Computed values

crystal	space group	system	observed	functional	VRH shear modulus G [GPa]	Young's modulus E in the Hill approximation [GPa]	H − H(P63/mmc) [meV per atom]
CsCl-type RbI	Pm3̄m, #221	at 1 GPa	RbI (Fm-3m) at ambient pressure: shear modulus = 5.03 GPa; RbI (NaCl structure, Fm-3m) at ambient pressure: Young's modulus = 13.04 GPa (polycrystal, 298 K, Voigt-Reuss-Hill average of single-crystal constants, from single-crystal elastic constants)	GGA-PBEsol	10.51	26.59	-41.11